Computed values

We ran rVV10 on In2Si2Te3S3 (Cm) and found that its average volume per atom is 27 Å3/atom.
We ran DFT-r2SCAN on B2 rhodium aluminide (Pm-3m) (-3% (110) biaxial strain) and found that its average volume per atom is 13 Å3/atom.
When GaIn3 (Pm-3m) is calculated with optPBE-vdW, the average volume per atom is 26 Å3/atom.
When AlGaIn2P4 (Pm) is calculated with PET-OMAD-S (machine-learned potential), the average volume per atom is 23 Å3/atom.
We ran DFT-PBEsol on SnNaSb (R3m) and found that its average volume per atom is 31 Å3/atom.
When FeCd2Ag (P4/mmm) (+2% biaxial strain in the (001) plane) is calculated with DFT-PBEsol, the average volume per atom is 17 Å3/atom.
When double perovskite strontium aluminum tantalate (at a pressure of 4 GPa) is calculated with DFT-r2SCAN, the average volume per atom is 12 Å3/atom.
When Ir2ZrSSe5 (Cm) (at a pressure of 3 GPa) is calculated with optPBE-vdW, the average volume per atom is 21 Å3/atom.
We ran DFT-r2SCAN on WVGe4 (C2/m) and found that its average volume per atom is 15 Å3/atom.
When BaBi2Al2O7 (R32) (-0.75% biaxial strain in the (0001) plane) is calculated with DFT-HSE06, the average volume per atom is 18 Å3/atom.
We ran DFT-PBEsol on CaOF (C2/m) and found that its average volume per atom is 13 Å3/atom.
We ran sX-LDA on AlNa2F5 (P4/mmm) and found that its average volume per atom is 12 Å3/atom.
When Ga3AlP2Sb2 (R3m) (+1.2% uniaxial strain along [11-20]) is calculated with CAM-B3LYP+SOC, the average volume per atom is 25 Å3/atom.
When GaGeSi6 (R3) is calculated with GFN1-xTB (tight binding), the average volume per atom is 21 Å3/atom.
When Zr3O (R-3c) is calculated with BEEF-vdW, the average volume per atom is 18 Å3/atom. When it is measured, the volume is 17.83 Å³/atom (diffraction).
When AuRb2F (R-3m) is calculated with WC, the average volume per atom is 29 Å3/atom.